According to rigid-ion Morse (force field), α-quartz SiO<sub>2</sub> (+2.4% biaxial strain in the (10-10) plane) has an energy relative to the unstrained structure of 4.371 meV atom⁻¹ and a direction-averaged in-plane stress σ<sub>ip</sub> (positive for tension) of 2.177 GPa.

When unstrained Zn (P63/mmc) is measured, the band gap is 0 eV (a metal, no gap). According to vdW-DF, hcp Zn (+1.5% biaxial strain in the (11-20) plane) has a theoretical electronic band gap of 0.0 eV.

According to GGA-PBEsol, Fe2CoNi [P-6m2] (remark: doubtful) has a net spin moment of 1.6 μB/atom.

According to GGA-PBE, RbNbF<sub>3</sub> [Pm-3m, no. 221] (at 4 GPa) has a volume of 16 Å^3/atom.

At the optB88-vdW level, Mn<sub>2</sub>FeNi [P4/mmm, no. 123] shows a N(E<sub>F</sub>) of 0.846 states/eV per atom, a Fermi-surface average of v<sub>F</sub> of 2.468 10⁵ m/s, an electron spin polarization in an energy window around E<sub>F</sub> of 31.02 % and a largest local spin magnetic moment μ<sub>spin</sub> of 2.967 Bohr magnetons.

At the LDA level, Au3Ag2Sn [C2/m] (+1.2% biaxial strain in the (001) plane) (remark: doubtful) shows an energy relative to the unstrained structure of 4.246 meV atom⁻¹.

Experimentally, unstrained GaN (P63mc) has a volume of 11.52 Å³/atom (diffraction). According to GGA-PBE, zinc-blende GaN (+1.5% uniaxial strain along [111]) has a volume of 12 Å^3/atom.

At the r²SCAN level, Ag2KInF6 [Fm-3m] shows an E<sub>form</sub> of -2.0 eV per atom.

According to EAM (force field), B2 W<sub>0.5</sub>Mo<sub>0.5</sub> (+0.75% biaxial strain in the (001) plane) has a lowest optical phonon frequency at Γ (imaginary shown as negative) of 189.8 cm-1.

At the GGA-PBE level, LaBiAl<sub>2</sub>O<sub>6</sub> [P4/mmm, no. 123] (remark: doubtful) shows a directionally averaged hole effective mass (harmonic mean) of 1.237 m_e.

At the r²SCAN level, In<sub>3</sub>Bi [Fm-3m, no. 225] shows a DOS near E<sub>F</sub> (about ±0.2 eV) of 0.549 states/eV per atom.

At the LDA level, Au3Sn [P-6m2] shows a volume of 18 Å^3/atom.